First-principles data

[r2SCAN] sodium hexafluorocobaltate (space group #14): maximum atom-resolved spin moment = 3.240 μ_B
[optB88-vdW] Li2MnFeO4 (space group #3), under uniaxial strain of +1.5% in the [010] direction, other dimensions fixed: maximum atom-resolved spin moment = 3.532 μ_B
[PBE+U] MgNi3Zn3O8 (space group #166): maximum atom-resolved spin moment = 1.660 μ_B
[AM05] Mn2SeTe (space group #8), under biaxial strain of +2% in the (010) plane: maximum atom-resolved spin moment = 4.330 μ_B
[PBEsol] CeCo2Ge2 (space group #139): maximum atom-resolved spin moment = 0.347 μ_B
[HSE06] VZrN2Cl (space group F222): maximum atom-resolved spin moment = 1.452 μ_B
[r2SCAN] CuMnNiF6 (space group #102): maximum atom-resolved spin moment = 4.510 μ_B
[PBE] LiRuF6 (space group R-3): maximum atom-resolved spin moment = 2.088 μ_B
[LDA (VWN)] CoMn (space group #166), [11-20], [0001] shear strain component = +2.4% (remark: doubtful): maximum atom-resolved spin moment = 0.000 μ_B
[r2SCAN] Pb2FeNbO6 (space group #25), (100)-layered antiferromagnetic order: maximum atom-resolved spin moment = 4.009 μ_B; vs experiment: PbFe0.5Nb0.5O3 (alloy, rhombohedral perovskite, R3): ordered moment = 2.55 μB (polycrystal, for Fe, 4.2 K, neutron diffraction)
[PBE] MnNiP2S6, nanosheet, uniaxial ε = +2% along the shortest lattice translation: maximum atom-resolved spin moment = 4.303 μ_B, strain energy per atom = 2.320 meV atom⁻¹, uniaxial membrane stress (negative in compression) = 1.245 N/m
[TPSS] Pb2TiTaO6 (space group #123), -0.5% uniaxial strain parallel to [100] (remark: doubtful): maximum atom-resolved spin moment = 0.440 μ_B
[r2SCAN] NaFeF3 (space group Cmcm): maximum atom-resolved spin moment = 3.704 μ_B; vs experiment: NaFeF3 (Pnma): ordered moment = 4.242 μB (for Fe, powder neutron diffraction)
[SCAN] TiHf2VO8 (space group #3): maximum atom-resolved spin moment = 0.963 μ_B
[revPBE] rhombohedral ferric fluoride (remark: not the ground state): maximum atom-resolved spin moment = 4.204 μ_B; vs experiment: ordered moment = 4.45 μB (rhombohedral, for Fe, neutron diffraction)
[LDA] BaMnS3 (space group #194): maximum atom-resolved spin moment = 2.662 μ_B
[PBE] ZrMnSi2 (space group #71): maximum atom-resolved spin moment = 1.570 μ_B
[HSE06] iron dibromide, nanosheet, +2% in-plane biaxial strain: maximum atom-resolved spin moment = 3.627 μ_B
[r2SCAN] AgFeTi2F11 (space group #12): maximum atom-resolved spin moment = 3.790 μ_B
[PBE] HfVO4 (space group #115): maximum atom-resolved spin moment = 1.038 μ_B
[PBEsol] Li2MnO3 (space group C2/m) (remark: not the ground state): maximum atom-resolved spin moment = 2.489 μ_B; vs experiment: Li2MnO3 (monoclinic layered honeycomb, C2/m): ordered moment = 2.29 μB (single crystal, for Mn, 10 K, single-crystal neutron diffraction)
[r2SCAN] VTaO4 (space group #109): maximum atom-resolved spin moment = 1.844 μ_B
[PBE] CeAgCuGe2 (space group I-4m2), -1% biaxial strain in the (001) plane: maximum atom-resolved spin moment = 0.650 μ_B, strain energy per atom = 1.538 meV atom⁻¹, avg. in-plane stress (+ = tension) = -1.334 GPa
[PBEsol] neodymium copper oxide (space group #69): maximum atom-resolved spin moment = 2.870 μ_B; vs experiment: Nd2CuO4 (I4/mmm): ordered moment = 1.3 μB (for Nd, roughly, at 0.4 K, by neutron scattering, on a single crystal)
[r2SCAN] Cr2MnF12 (space group #122): maximum atom-resolved spin moment = 4.410 μ_B
[PBE] ZrCr2Pd9 (space group #139): maximum atom-resolved spin moment = 3.110 μ_B
[PBE] manganese monoselenide (space group #166), under biaxial strain of +2% in the (0001) plane: maximum atom-resolved spin moment = 4.080 μ_B, strain energy per atom = 4.881 meV atom⁻¹, avg. in-plane stress (+ = tension) = 2.216 GPa
[PBE+U] EuWC2 (space group #62): maximum atom-resolved spin moment = 6.640 μ_B
[vdW-DF-cx] ScAu2FeO4 (space group #12), under biaxial strain of -1% in the (001) plane: maximum atom-resolved spin moment = 3.823 μ_B
[PBE] Sr3Co4Ga4 (space group #217): maximum atom-resolved spin moment = 0.440 μ_B
[PBEsol] TiPt6Si6 (space group #191), at 10 GPa (remark: doubtful): maximum atom-resolved spin moment = 0.001 μ_B
[PBE] Cr4GaB2C (space group P63/mmc): maximum atom-resolved spin moment = 0.000 μ_B